First-principles data

When cubic BaZrO3 is calculated with HSE06, the computed band gap is 4.7 eV. As measured, it has a band gap of 5.0 eV (perovskite, powder, optical spectroscopy).
When GeS2 (space group Fdd2) is calculated with HSEsol, the computed band gap is 3.6 eV. Measurements on GeS2 (phase not stated) find a band gap of 3.4 eV.
When UReOs (space group Cmcm) (no spin) is calculated with r²SCAN, the computed band gap is 0.0 eV.
When Ba2BiScO6 (space group Fm-3m) is calculated with DD-RSH-CAM with spin-orbit coupling, the computed band gap is 4.7 eV.
When Zr2O3 (space group No. 62) is calculated with PBE, the computed band gap is 0.0 eV.
We ran an optimally tuned hybrid with spin-orbit coupling on RbCu2I3 (space group No. 63) and found that its computed band gap is 4.8 eV.
When Ca2MnVO6 (space group P21/c) is calculated with r²SCAN+U, the computed band gap is 0.0 eV.
We ran r²SCANh on ZnAlAsTe (space group No. 31) and found that its computed band gap is 2.2 eV.
We ran HSE06 on Li3OF (space group P63/mmc) and found that its computed band gap is 6.1 eV.
When TlMnCl3 (space group No. 62) is calculated with r²SCAN+U, the computed band gap is 4.6 eV.
When Rb2Hg3Se4 (space group No. 72) is calculated with PBE, the computed band gap is 1.1 eV.
We ran HSE06 on Li7N2Cl (space group P-3m1) and found that its computed band gap is 2.6 eV.